rev-vdW-DF2 gives silicon carbide (SiC) [Cmmm] (+1.6% biaxial strain parallel to (001)) (remark: without LO-TO splitting) a maximum zone-center phonon frequency (no LO-TO splitting) of 1387 cm^-1. When unstrained SiC (3-layer polytype, F-43m) is measured, the highest zone-centre phonon is 795 cm⁻¹ (Raman). PET-OMat-S (machine-learned potential) gives InGa2N2As [P3m1] (pressure: 10 GPa) (remark: without LO-TO splitting) a maximum zone-center phonon frequency (no LO-TO splitting) of 657 cm^-1. HSE06+D3 predicts that LuScS2BrCl [Pmm2] (remark: without LO-TO splitting) has a maximum zone-center phonon frequency (no LO-TO splitting) of 338 cm^-1. HSE06 hybrid DFT gives NbWSiC3 [P3m1] a bulk modulus K of 235 GPa. r2SCAN meta-GGA gives ordered PbSe0.5Te0.5 [Pmm2] (+2.4% [010] uniaxial strain) an E_strain of 5.816 meV atom⁻¹ and a σ_uniaxial (tensile > 0) of 2.262 GPa. AM05 gives TiAg2 [Cmcm] (remark: not the ground state; doubtful: it includes the strain energy of another functional's geometry) an enthalpy of formation of 0.01 eV/atom. r2SCAN meta-GGA gives BaSrZn2SiGa [P3m1] (remark: doubtful) an intraband plasma frequency ωp (isotropic average) of 3.418 eV, an intraband plasma frequency ωp (E ∥ ab) of 4.155 eV, a Drude plasma energy ħω_p along the c axis of 0.712 eV and a bulk resistivity × MFP, c direction of 114.2 10⁻¹⁶ Ω m². r2SCAN meta-GGA gives SrAu3Zn2 [P6/mmm] a bulk resistivity × MFP, c direction of 7.293 10⁻¹⁶ Ω m². DFT (PBEsol) gives InB4NP4 [R3m] (lattice fixed to that of InB4NAs4) (remark: without LO-TO splitting) a maximum zone-center phonon frequency (no LO-TO splitting) of 875 cm^-1. r2SCAN meta-GGA gives TiZnIn2 [P4/mmm] (lattice fixed to that of ScZnIn2) (remark: doubtful) a Fermi-surface average of vF of 5.771 10⁵ m/s. HSE06 hybrid DFT gives anti-ThCr2Si2-type Gd2BiO2 (+1% biaxial strain parallel to (001)) a total magnetic moment per atom of 2.80 μB/atom. r2SCAN meta-GGA predicts that Cu6InSn [P-6m2] has an electrical resistivity at 300 K of 7.0 μΩ cm. DFT-LDA predicts that BaPdGe3 [I4mm] (-3% uniaxial strain along [110]) has a volume per atom of 20.5 Å³ per atom. PET-MAD-S 1.6 (machine-learned potential) predicts that ZnMoN2 [P63/mmc] has an enthalpy of formation of -0.46 eV/atom. rVV10 gives Sn4Te3S2Se3 [Cm] a ρ_calc of 5.620 g/cm3, an average distance from each atom to its closest neighbor of 2.788 angstrom, an a of 13.86 angstrom, a b-axis lattice constant of 8.008 angstrom, a c of 6.169 angstrom and a conventional unit cell angle β of 91.39 deg. HSE06 hybrid DFT gives LaCuP2 [I-4m2] a calculated band-gap energy of 0.00 eV.